Within MACE-MPA-0 (machine-learned potential), a (010)-oriented surface of HfPtSi₂ (Pmc2₁) (6.8-Å-thick slab) is found to have an E_surf of 2.24 J/m^2.
A neutral missing N atom (site 2 of 4) in TiMoN₂ (P3m1) (supercell size: 32 atoms, reference: pure elements) was studied in PET-OMat-S (machine-learned potential), where its ΔEf equals 3.05 eV.
I replacing Te (next to 1 Cd and 3 Zn) in CdZnTe₂ (R3m) (doped with 6.25% iodine) was studied in PBEsol, where its calculated width of the largest electronic gap close to EF equals 0.621 eV and its calculated electronic gap between occupied and empty levels equals 0.000 eV.
A nanosheet of In₂TeSe (Cm) (layer count 1) was studied in LDA (remark: doubtful), where its electron affinity χ equals 4.25 eV.
TlPbI₃ (Cmcm) was studied in AM05, where its harmonic average of the effective mass of holes over crystal directions equals 0.634 mₑ.
WVS₄ (P-6m2) was studied in PBE+D3(BJ), where its electronic DOS in a window of about ±0.4 eV centered on the Fermi energy equals 0.294 states/eV per atom, its electron spin polarization in an energy window around EF equals -20.16 %, its Hill-averaged shear modulus GH equals 41.88 GPa, its Hill-averaged Young's modulus equals 101.9 GPa, its c11 equals 218.6 GPa and its c12 equals 49.85 GPa.
Within PBEsol, a neutral Si vacancy in CeCo2Si2 (I4/mmm) (25-atom cell, from the pure elements) is found to have a ΔEf of 3.64 eV.
Within RPBE, a (110)-oriented surface of Cu₄Zn (I4/m) (8.2-Å-thick slab) is found to have an E_vac − EF of 4.08 eV.
Within r2SCAN, vanadium replacing Ti in ilmenite-type ZnTiO₃ (1-in-8 replacement) is found to have an a-axis length of 5.063 Å, a c lattice constant of 13.87 Å, an average of the 6 shortest interatomic distances from the doping site of 1.951 Å and a change in average atomic volume of -0.363 %.
Within HSE06, Be₂Zn₆S₆TeSe (Pm) is found to have a calculated band gap Eg of 2.01 eV.
Within PBE, Se replacing P in Al₂NP (P3m1) (1-in-9 replacement) (remark: doubtful: it includes the strain energy of another functional's geometry) is found to have an energy of substitution of 0.26 eV.
Within HSE06, In6AlGaSe8 (P-42m) (remark: doubtful: the step to a band edge, which was taken from another method's bands, may not hold here) is found to have a calculated band gap Eg of 0.00 eV.
Within r2SCANh, a neutral native Li interstitial in hexagonal LiO (32-atom host supercell) (remark: doubtful) is found to have a calculated width of the largest electronic gap close to EF of 2.715 eV. When undoped LiO (P63/mmc) is measured, the optical gap is 3.0 eV (powder, 295 K, UV/Vis diffuse reflectance).
Within MS2, the (001) surface of LiF (Fm-3m) (9.8 Å film) is found to have an electron affinity χ of 0.58 eV. In experiments on LiF (Fm-3m), the electron affinity is 1 eV (nanostructure, 15 nm nanocrystalline film on Si(001), not epitaxial, (e).
Within PBE, a neutral native Ba interstitial in BaCu₃Ga₄ (P4/mmm) (32-atom host supercell) is found to have a maximum displacement of a host atom from its unrelaxed position of 1.555 Å.
Within PET-MAD-S 1.6 (machine-learned potential), NaScAg2As2 (P-62m) is found to have a c44 of 27.98 GPa, a Hill-averaged Poisson ratio of 0.287, a polycrystalline longitudinal sound velocity of 4.082 km s⁻¹, a polycrystalline shear wave velocity of 2.231 km s⁻¹ and a Debye temperature from elastic constants of 274.0 K.